DFT results

Within r2SCAN+U, Co5O8 (C2) is found to have a volume of 10 Å³ per atom.
Within r2SCAN, tetragonal WNi9Ge2 (tungsten nickel germanide) (P4/mmm) is found to have a volume of 11 Å³ per atom.
Within r2SCAN, Ca7Mg (I4/mmm) is found to have a volume of 40 Å³ per atom.
orthorhombic Cs2EuCl5 (cesium europium chloride) (Pnma) was studied in r2SCAN+rVV10, where its volume equals 34 Å³ per atom.
Within r2SCAN+rVV10, orthorhombic KLiCe2Se4 (potassium lithium cerium selenide) (Cmcm) is found to have a volume of 29 Å³ per atom.
Within r2SCAN, hexagonal La-Cu-Ag-In compound La3CuAg2In3 (P-62m) is found to have a volume of 25 Å³ per atom.
orthorhombic Ti-Pd-Sn compound TiPd3Sn (Cmcm) was studied in r2SCAN, where its volume equals 16 Å³ per atom.
Within r2SCAN+rVV10, tetragonal yttrium oxybromide (P4/nmm) is found to have a volume of 20 Å³ per atom.
Within r2SCAN, trigonal NaLiSiF6 (P312) is found to have a volume of 11 Å³ per atom.
In the lab, Ca5Au3 (I4/mcm) shows a volume of 27.83 Å³/atom (diffraction). Within r2SCAN, tetragonal Ca-Au compound Ca5Au3 (I4/mcm) is found to have a volume of 28 Å³ per atom.
monoclinic ZnInVF6 (zinc indium vanadium fluoride) (C2) was studied in r2SCAN+U, where its volume equals 16 Å³ per atom.
orthorhombic CdPdRh2O6 (cadmium palladium rhodium oxide) (Cmmm) was studied in r2SCAN, where its volume equals 11 Å³ per atom.
Experiment gives GeS (Pnma) a volume of 20.54 Å³/atom (diffraction). Within r2SCAN, tetragonal germanium monosulfide (P42/mnm) is found to have a volume of 21 Å³ per atom.
Within r2SCAN, orthorhombic Ba2Pa2O7 (barium protactinium oxide) (Imma) is found to have a volume of 18 Å³ per atom.
Within r2SCAN, orthorhombic Rh5Sb (rhodium antimonide) (Cmmm) is found to have a volume of 15 Å³ per atom.
Within r2SCAN, monoclinic cesium pentatitanate (C2/m) is found to have a volume of 16 Å³ per atom.
Within r2SCAN, tetragonal Ca-Pd-Zn compound Ca3Pd5Zn2 (P4/mbm) is found to have a volume of 19 Å³ per atom.
Within r2SCAN, cubic Ni-Pd-Zn-In compound NiPdZnIn (F-43m) is found to have a volume of 15 Å³ per atom.
Within r2SCAN, tetragonal Ba-Ir-Ga compound BaIrGa6 (P4/mmm) is found to have a volume of 20 Å³ per atom.
Within r2SCAN+rVV10, rhombohedral Rb2NaAmI6 (rubidium sodium americium iodide) (R-3m) is found to have a volume of 45 Å³ per atom.
tetragonal Pd-Cu-Al compound PdCu4Al5 (P4/mmm) was studied in r2SCAN, where its volume equals 13 Å³ per atom.
Within r2SCAN, CeAsP4 (P21/m) is found to have a volume of 23 Å³ per atom.
tetragonal Rb5PdO2I (P4/mmm) was studied in r2SCAN+rVV10, where its volume equals 32 Å³ per atom.
In experiments on YAu (Pm-3m), the volume is 22.54 Å³/atom (diffraction). Within r2SCAN, CsCl-type YAu is found to have a volume of 23 Å³ per atom.